Calculations on triclinic Hf$_2$Ag$_3$F$_{14}$ in No. 2 with HSE06 yield a computed bandgap energy of 2.87 eV.
Calculations on monoclinic AlInTe$_3$ in No. 9 with HSEsol yield a computed bandgap energy of 1.60 eV.
Calculations on TlY(BO3)2 in R-3 with HSE06 yield a computed bandgap energy of 4.03 eV.
With HSE06, we obtain for CaSn(BO3)2 in R-3 a computed bandgap energy of 5.88 eV.
Calculations on orthorhombic CdNa$_2$Cl$_4$ in No. 55 with HSE06 yield a computed bandgap energy of 5.15 eV.
Calculations on Heusler InCu$_2$Lu in No. 225 with HSE06 yield a computed bandgap energy of 0.00 eV.
With HSE06, we obtain for orthorhombic K$_3$OCl in No. 62 a computed bandgap energy of 2.37 eV.
Calculations on Sc3PbN2 in P63/mmc with HSE06 yield a computed bandgap energy of 0.00 eV.
Calculations on CaAl2Si2-type Mg$_2$BaAs$_2$ with HSE06 yield a computed bandgap energy of 1.67 eV.
Calculations on tetragonal GaFe$_2$CuTe$_4$ in No. 121 with HSE06 yield a computed bandgap energy of 1.73 eV.
With evGW0, we obtain for double perovskite Ba2ScNbO6 in Fm-3m a computed bandgap energy of 4.91 eV.
Calculations on triclinic LiMnC$_2$O$_6$ in No. 2 with HSE06 yield a computed bandgap energy of 3.05 eV.
With HSE06, we obtain for layered α-AlLiO$_2$ a computed bandgap energy of 8.42 eV.
Calculations on β-GaO$_2$H with DD-RSH-CAM with spin-orbit coupling yield a computed bandgap energy of 6.64 eV. Measurements on GaO2H (Pnma) find a band gap of 4.9 eV (nanostructure, UV-vis absorption).
With HSE06, we obtain for YCrO3 in Pnma a computed bandgap energy of 4.43 eV.
With HSE06, we obtain for tetragonal AlCu$_2$BO$_4$ in No. 82 a computed bandgap energy of 2.17 eV.
Calculations on orthorhombic CaSr$_2$O$_3$ in No. 70 with HSE06 yield a computed bandgap energy of 4.89 eV.
With HSE06, we obtain for monoclinic Sn$_2$SeS in No. 11 a computed bandgap energy of 0.94 eV.
Calculations on orthorhombic TmTe$_5$ in No. 63 with rev-vdW-DF2 (remark: 4f levels left out) yield a computed bandgap energy of 0.00 eV.
Calculations on tetragonal AlCd$_2$AgS$_4$ in No. 121 with HSE06 yield a computed bandgap energy of 2.51 eV.
Calculations on andalusite (Al$_2$SiO$_5$) with HSE06 yield a computed bandgap energy of 6.83 eV. As measured, it has a band gap of 9.2 eV (andalusite, 300 K, normal-incidence specular reflectance).
Calculations on Ca6NbO8 in Fm-3m with HSE06 yield a computed bandgap energy of 1.30 eV.
With r2SCAN+rVV10, we obtain for cubic La$_4$Ge$_3$ in No. 220 a computed bandgap energy of 0.00 eV.
Calculations on Ta2MnAl3 in Cmcm with r²SCAN yield a computed bandgap energy of 0.00 eV.